Simulation summary

When zinc blende AlP (F$\bar{4}$3m) (P = 3 GPa) is calculated with WC, the volume is 20.1 Å³ per atom.
We ran MACE-MPA-0 (machine-learned potential) on Sr2TiRuO6 (P4/mmm) and found that its volume is 12.5 Å³ per atom.
When CuBiS$_3$ (R$\bar{3}$c) (P = 6 GPa) is calculated with rev-vdW-DF2 (remark: doubtful), the density of states within about 0.2 eV of the Fermi level is 0.415 states/eV per atom.
When LuIn3 (Pm-3m) (-3.6% biaxial strain in the (001) plane, other dimensions held) is calculated with PBEsol, the mean distance to the nearest neighbour is 3.075 Å, the shortest distance from Lu to its first shell of neighbours is 3.075 Å and the longest distance from Lu to its first shell of neighbours is 3.132 Å.
When Cd$_3$Zn$_2$O$_5$ (R$\bar{3}$m) is calculated with PBE, the formation energy is -1.08 eV per atom.
We ran PBEsol on NbTlAlAs$_2$ (P$\bar{4}$m2) and found that its density of states within about 0.2 eV of the Fermi level is 0.439 states/eV per atom.
We ran PBE+D3 on In$_2$SeS (P$\bar{6}$m2) and found that its electron effective mass is 0.10 electron masses.
When Ni$_4$GeSi$_3$ (Pm) (ε$_{biax}$ = +2.4% in the (001) plane, all other strains zero) is calculated with LDA, the calculated band gap is 0.00 eV.
When Na$_2$Si$_2$O$_5$ (P4/mmm) (ε$_{biax}$ = -1% in the (100) plane) is calculated with MACE-MPA-0+D3(BJ) (machine-learned potential), the volume is 9.6 Å³ per atom. In experiments on unstrained Na2Si2O5 (P21/c), the volume is 12.80 Å³/atom (diffraction).
When an isolated sheet of ZrI$_2$ is calculated with r2SCAN, the formation energy is -1.19 eV per atom.
We ran PBE+D3(BJ) on 1T-PtSe$_2$ and found that its bulk modulus is 70 GPa.
When RuFe$_4$ (Fmmm) is calculated with PBEsol, the lattice constant a is 2.817 Å, the lattice constant b is 4.138 Å, the lattice constant c is 20.08 Å, the density is 9.208 g/cm³, the mean distance to the nearest neighbour is 2.416 Å and the shortest distance from Fe to its first shell of neighbours is 2.395 Å.
We ran PBE on magnetite (Fe$_3$O$_4$) (P = 6 GPa) and found that its density of states within about 0.4 eV of the Fermi level is 0.442 states/eV per atom, its spin polarisation near the Fermi level is -72.49 % and its largest spin moment on one atom is 3.325 μB. As measured, Fe3O4 (Fd-3m) at ambient pressure has an ordered moment of 3.82 μB (single crystal, for Fe, 298 K, A (tetrahedral) site, 1.2% Ti, room temperature uncertain).
When zinc blende NbN is calculated with LDA, the volume is 13.0 Å³ per atom. When NbN (Fm-3m) is measured, the volume is 10.52 Å³/atom (diffraction).
We ran SevenNet-l3i5 (machine-learned potential) on W$_3$Ge$_2$Si$_4$ (Fmm2) (+1.2% [010] uniaxial strain) and found that its energy relative to the unstrained cell is 1.870 meV/atom and its uniaxial stress, positive in tension is 3.488 GPa.
When ZrSiO$_4$ (I$\bar{4}$m2) is calculated with MACE-MPA-0 (machine-learned potential), the volume is 11.8 Å³ per atom. Experimentally, ZrSiO4 (I41/amd) has a volume of 10.94 Å³/atom (diffraction).
When SnSiO$_4$ (I4$_1$md) is calculated with PBEsol, the static dielectric constant is 47.0.
We ran PBEsol on Cs3Bi2 (C2/c) and found that its density of states within about 0.2 eV of the Fermi level is 1.165 states/eV per atom.
When YScInN$_3$ (Cmcm) is calculated with SevenNet-0+D3(BJ) (machine-learned potential), the shear modulus (Hill average) is 86.99 GPa, the Young's modulus (Hill average) is 224.8 GPa, the highest zone-centre vibration of the computed cell is 510.8 cm⁻¹, the energy relative to the I4mm order is -8.869 meV/atom, the Poisson's ratio (Hill average) is 0.292 and the longitudinal speed of sound in a polycrystal is 6.897 km/s.
We ran optB86b-vdW on ScInO$_3$ (R32) (remark: doubtful) and found that its hole mass (harmonic mean over directions) is 1.391 m_e.
We ran optB86b-vdW on Nb$_3$VC$_2$N$_2$ (R3m) (at the lattice parameters of Hf$_3$VC$_2$N$_2$) and found that its density of states within about 0.2 eV of the Fermi level is 0.519 states/eV per atom.
We ran PBEsol on In$_2$Ga$_3$As$_5$ (I$\bar{4}$m2) (+2.25% [110] uniaxial strain) and found that its volume is 25.0 Å³ per atom.
When FeCoPtNi (Pmm2) (-1.6% uniaxial strain along [010]) is calculated with PBEsol, the volume is 11.9 Å³ per atom.
When Hf2ZrSiO8 (Amm2) is calculated with SevenNet-l3i5 (machine-learned potential), the volume is 11.2 Å³ per atom.
We ran r2SCAN on Ga (Cmce) and found that its density of states within about 0.2 eV of the Fermi level is 0.183 states/eV per atom.
We ran PBE+D4 on Cu3Se2 (P-421m) (+2% biaxial strain in the (001) plane, other dimensions held) and found that its calculated band gap is 0.00 eV.
When GeSi$_2$C$_2$ (R3m) is calculated with GFN1-xTB (tight binding) (remark: doubtful: it relaxed to a cell whose proportions differ from the given one's by over 8%; without LO-TO splitting), the highest zone-center phonon is 952 cm⁻¹.
We ran PBE0@PBE on Mo$_4$SSe$_7$ (Cm) and found that its calculated smallest direct gap is 2.267 eV.
When LaB$_6$ (Pm$\bar{3}$m) (at the lattice parameters of YB$_6$) is calculated with PBEsol, the bulk modulus is 210 GPa. In experiments on unstrained LaB6 (Pm-3m), the bulk modulus is 170 GPa (single crystal, 200 K, ultrasonic).
We ran PBEsol on GaAl$_2$AsSb$_2$ (P3m1) (ε$_{biax}$ = -2.25% in the (0001) plane) (remark: without LO-TO splitting) and found that its highest zone-center phonon is 360 cm⁻¹.
When 6H-ZnSe (+3% strain along the [1$\bar{1}$00] axis, no transverse cell relaxation) is calculated with RPBE, the electron effective mass is 0.11 electron masses. Experiment gives unstrained ZnSe (phase not stated) an electron mass of 0.16 m_e (4.2 K, photoluminescence).
When Zn$_2$SeS (P3m1) (-2% [11$\bar{2}$0] uniaxial strain) is calculated with r2SCAN+D3(BJ)-ATM, the calculated smallest direct gap is 2.011 eV.